crystal; symmetry; method; remark; volume per atom [A^3/atom]; experimental value
Co2Cu5; Immm; DFT-r2SCAN; doubtful; 11.4; -
lead disulfide (PbS2); Pa-3; DFT-PBEsol; -; 26.8; -
orthorhombic ZnGeN2; Pna21; DFT-HSE06; -; 11.4; volume = 11.40 Å³/atom (diffraction)
Y3NiZn2; P2/m; DFT-r2SCAN; -; 21.3; -